First-principles data

PBE+D3(BJ) predicts that Mo2NbSe8W (space group #25) (+0.8% biaxial strain in the (010) plane) (remark: doubtful) has a density of states within about 0.4 eV of the Fermi level of 0.258 states/eV per atom. WC predicts that indium (In) (space group #12) has a density of states within about 0.4 eV of the Fermi level of 0.472 states/eV per atom. DFT-PBEsol gives NbSe5Ta (space group #63) a density of states within about 0.4 eV of the Fermi level of 0.531 states/eV per atom. DFT-PBEsol predicts that In3Cu5O4 (space group C2/m) has a density of states within about 0.4 eV of the Fermi level of 0.234 states/eV per atom. DFT-PBE predicts that Ge2SiSn (space group #6) (+1.5% biaxial strain in the (100) plane, other dimensions held) has a density of states within about 0.4 eV of the Fermi level of 0.082 states/eV per atom, an energy relative to the unstrained cell of 4.815 meV/atom and a mean in-plane stress, positive in tension of 1.966 GPa. DFT-PBE gives CoNi3Si8 (space group #12) (+1.5% biaxial strain in the (010) plane, other dimensions held) a density of states within about 0.4 eV of the Fermi level of 0.238 states/eV per atom, an energy relative to the unstrained cell of 6.303 meV/atom and a mean in-plane stress, positive in tension of 4.901 GPa. DFT-PBEsol predicts that N2Nb3O3 (space group #36) has a density of states within about 0.4 eV of the Fermi level of 0.271 states/eV per atom. Measurements on Fe2GeO4 (Fd-3m) find an ordered moment of 3 μB (for Fe, give or take 0.1, in a non-coplanar order with six propagation vectors, by neutron diffraction, on a single crystal). DFT-PBEsol gives Fe2GeO4 (space group Fd-3m) a density of states within about 0.4 eV of the Fermi level of 0.461 states/eV per atom, a spin polarisation near the Fermi level of -98.94 % and a largest spin moment on one atom of 3.560 μB. DFT-PBE predicts that Ag5CuSn6 (space group #164) has a density of states within about 0.4 eV of the Fermi level of 0.375 states/eV per atom. PBE+D3(BJ) predicts that HfS8W3 (space group #187) has a density of states within about 0.4 eV of the Fermi level of 0.104 states/eV per atom. DFT (LDA) gives CoNiSi4 (space group #12) (+1% biaxial strain in the (001) plane) (remark: doubtful: the average over energy may be far from the value at the Fermi level itself, and can even change the other way) a density of states within about 0.4 eV of the Fermi level of 0.185 states/eV per atom. DFT-PBE gives Fe2PdRu (space group #123) (-2.4% biaxial strain in the (001) plane) (remark: doubtful) a density of states within about 0.4 eV of the Fermi level of 1.253 states/eV per atom, a largest spin moment on one atom of 2.958 μB, an energy relative to the unstrained cell of 7.884 meV/atom and a mean in-plane stress, positive in tension of -3.108 GPa.